Simulation summary

Task: estimate the DFT-PBEsol result for rhombohedral SnReF6 (R-3).
Answer: enthalpy of formation -2.08 eV per atom

Q: What does HISS give for hexagonal NbCo2 (P6_3/mmc) ((0001)-plane biaxial strain: +1.6%) (remark: doubtful: the cells may be in different spin or electronic states, so their differences needn't come from the stated change)?
A: The magnetic moment is 1.59 Bohr magnetons per atom.

Q: What does DFT-HSE06 give for trigonal RuSn4 (P3_121)?
A: The calculated band gap is 0.00 eV.

Q: What does r2SCAN+rVV10 give for monoclinic Bi2AlSbTe6 (Pm) (remark: doubtful: the gap is so narrow that the bands may be inverted)?
A: The harmonic mean of the directional hole effective masses is 0.220 m_e.

Task: estimate the PET-MAD-S 1.6 (machine-learned potential) result for Pd3NiSn2Sb6 (R-3) (+0.5% biaxial strain in the (10-10) plane).
Answer: strain energy per atom 0.398 meV/atom and mean in-plane normal stress in the tension-positive convention 0.551 GPa

Q: What does PET-OMAD-S (machine-learned potential) give for W2Pt3 (I4/mmm)?
A: The lowest optical phonon frequency at Γ (imaginary shown as negative) is 63.76 cm⁻¹.

Q: What does rev-vdW-DF2 give for rhombohedral HfZrSnS6 (R-3)?
A: The cell volume per atom is 22.6 Å^3/atom.

Task: estimate the HSE06+D3 result for monoclinic C26H12F2N2O4 (P2_1/c) (pressure: 0.5 GPa).
Answer: distance from hydrogen to the furthest atom in its first coordination sphere 1.083 Å and volume change -4.422 %

Task: estimate the HSE06+D3(BJ) result for monoclinic PtV2S2Se4 (C2/m) (remark: doubtful: it includes the strain energy of another functional's geometry).
Answer: enthalpy of formation -0.70 eV per atom

Q: What does evGW0@r2SCAN give for triclinic C4H4I2 (P-1)?
A: The calculated band gap is 5.18 eV.

Q: What does BEEF-vdW give for rhombohedral Ga4B3N7 (R3m)?
A: The calculated band gap is 2.83 eV.

Task: estimate the DFT-PBEsol result for hexagonal Sc3Zr3MnSb2 (P-62m) (pressure: 2 GPa).
Answer: volume change -2.261 %

Q: What does DFT-PBEsol give for orthorhombic MgCd2Y3Au2Ag (Amm2) (67% unlike-species pairs, Amm2 ordering)?
A: The cell volume per atom is 22.0 Å^3/atom.

Q: What does DFT-HSE06 give for Mo2N (I41/amd) (remark: doubtful: it includes the strain energy of another functional's geometry)?
A: The enthalpy of formation is -0.24 eV per atom.
In the lab, it shows a formation enthalpy of -69.61 kJ/mol (powder, 298 K, combustion calorimetry).

Task: estimate the DFT-r2SCAN result for orthorhombic NbFeNi (Pma2).
Answer: ρ 8.647 g/cm³, average distance from each atom to its closest neighbor 2.512 Å, a-axis length 4.842 Å, unit-cell edge length b 6.818 Å, lattice parameter c 4.827 Å and average distance from the Fe site to its 6 nearest neighbors 2.409 Å

Q: What does HISS give for UPd4Al (F-43m) (remark: doubtful: a missing or small moment may come from starting with too little spin, or none)?
A: The D(E) averaged from about 0.2 eV below to about 0.2 eV above E_F is 0.513 states/eV per atom.